DFT results

With r2SCAN, we obtain for Zr₁₂Sn₂TcSiO₃₂ in C2 (remark: the magnetic order is undecided) a maximum local magnetic moment of 1.67 Bohr magnetons, a Js of 0.07 T and an energy gain of the FM state over the most stable alternative spin configuration of 0.0 meV per magnetic atom. Calculations on a (100)-oriented PaCoSn surface in F4̄3m (no spin) with r2SCAN yield a γ_surf of 1.38 J/m^2. Calculations on a (211)-oriented AgWO₃ surface in Pm3̄m with r2SCAN yield a γ_surf of 0.77 J/m^2. Calculations on Ni₅Zn₃B₂ in P4/mbm with r2SCAN yield a magnetic moment per atom of 0.00 Bohr magnetons per atom. Calculations on La5YSc4Al5SiO23N in C2 (site: La1) with PBEsol ΔSCF, scaled to measurement yield a predicted lowest Ce³⁺ 4f → 5d excitation energy of 2.03 eV. With r2SCAN, we obtain for the (10-14) surface of Ta36InSi17C18 in R3m a γ_surf of 2.45 J/m^2. Calculations on Sc₂W₅B₇ in Cmcm with r2SCAN yield a heat of formation of -0.59 eV atom⁻¹. With an optimally tuned hybrid (PBE-based, with a spin-orbit correction), we obtain for Lu₂ZnSe₄ in P6₃mc a theoretical Eg^dir − Eg (optimally tuned hybrid) of 0.00 eV. Calculations on SrZnO₂ in Pnma with HSE06 yield a theoretical smallest direct gap of 3.85 eV. In experiments on SrZnO2 (Pnma), the band gap is 3.95 eV (nanostructure, optical absorption edge). Calculations on NiIrSn₂ in Pnnm with r2SCAN+rVV10 yield a magnetic moment per atom of 0.00 Bohr magnetons per atom. With HSE06, we obtain for Cd2(PO4)F in C2/c a volume per atom of 13.3 Å3/atom. Calculations on Ni6PtGe in Fm-3m with r2SCAN yield a calculated density of 11.17 g cm⁻³, a ΔE vs. competing phases of 20 meV atom⁻¹, a cohesive energy Ec of 4.81 eV atom⁻¹ and a DOS at EF of 0.65 per eV per atom. Calculations on La2Pt2O7 in Fd-3m with r2SCAN yield a bulk modulus of 192 GPa. With r2SCAN+rVV10, we obtain for KHTe₂O₆F₂ in P1 a volume per atom of 13.6 Å3/atom. With r2SCAN, we obtain for RuRh₂ in R3̄m a bulk modulus of 299 GPa. Calculations on FeInV2O8 in Pnnm with r2SCAN+U yield a volume per atom of 12.8 Å3/atom. Calculations on NiBO₃ in R3̄ with r2SCAN yield a calculated density of 4.74 g cm⁻³, a ΔE vs. competing phases of 33 meV atom⁻¹ and a cohesive energy Ec of 5.65 eV atom⁻¹. Calculations on GaAl₄Se₄S₄ in F4̄3m with r2SCAN+rVV10 yield a calculated density of 3.86 g cm⁻³, a ΔE vs. competing phases of 97 meV atom⁻¹, a cohesive energy Ec of 4.10 eV atom⁻¹ and a DOS at EF of 0.60 per eV per atom. Calculations on Hf₂Ni₃Si₄ in Cmce with r2SCAN yield a calculated density of 8.98 g cm⁻³, a ΔE vs. competing phases of -4 meV atom⁻¹, a cohesive energy Ec of 5.80 eV atom⁻¹ and a DOS at EF of 0.33 per eV per atom. Calculations on monoclinic LaVO₄ with HSE06 yield a magnetic moment per atom of 0.00 Bohr magnetons per atom. With r2SCAN, we obtain for Ca₂BiTaO₆ in R3 a bulk modulus of 94 GPa. With r2SCAN, we obtain for a (112)-oriented HfZr₃O₈ surface in I4̄2m a γ_surf of 1.31 J/m^2. Calculations on Ti₃NiSi₃ in C2/m with r2SCAN yield a heat of formation of -0.80 eV atom⁻¹. With r2SCAN, we obtain for a (101̄)-oriented ThRh₂As surface in P2₁/c an adsorption energy of the undissociated CH₄ molecule with the r²SCAN meta-GGA of -0.24 eV.